Measurements on BN (hexagonal layered, AA' stacking, P63/mmc) find a linear thermal expansion coefficient of 42.3 10⁻⁶/K (along c, 298 to 1280 K, synchrotron powder XRD). Within a learned potential, quasi-harmonic to first order, on a structure that the potential relaxed and DFT didn't, BN (boron nitride) (space group Amm2, no. 38) is found to have a thermal expansion along c at 300 K by a learned potential of 2.4 10⁻⁶/K. Within a learned potential, quasi-harmonic to first order, on a structure that the potential relaxed and DFT didn't, Re2Os2Al3 (space group I4/mmm, no. 139) is found to have a thermal expansion along c at 300 K by a learned potential of 6.6 10⁻⁶/K. Ti2CuB3 (space group Cmcm, no. 63) was studied in a learned potential, quasi-harmonic to first order, on a structure that the potential relaxed and DFT didn't, where its thermal expansion along c at 300 K by a learned potential equals 4.7 10⁻⁶/K. La4Mo6O19 (space group I23, no. 197) was studied in a learned potential, quasi-harmonic to first order, on a structure that the potential relaxed and DFT didn't, where its thermal expansion along c at 300 K by a learned potential equals 9.0 10⁻⁶/K. Within a learned potential, quasi-harmonic to first order, on a structure that the potential relaxed and DFT didn't, Sc3Al (space group P63/mmc, no. 194) is found to have a thermal expansion along c at 300 K by a learned potential of 11.1 10⁻⁶/K. zircon-type tantalum orthoborate was studied in a learned potential, quasi-harmonic to first order, on a structure that the potential relaxed and DFT didn't, where its thermal expansion along c at 300 K by a learned potential equals 2.6 10⁻⁶/K. Within a learned potential, quasi-harmonic to first order, on a structure that the potential relaxed and DFT didn't, Pm3Pd20Ge6 (space group Fm-3m) is found to have a thermal expansion along c at 300 K by a learned potential of 11.5 10⁻⁶/K. Within a learned potential, quasi-harmonic to first order, on a structure that the potential relaxed and DFT didn't, Ti3Fe2Ga (space group Fd-3m, no. 227) is found to have a thermal expansion along c at 300 K by a learned potential of 10.2 10⁻⁶/K.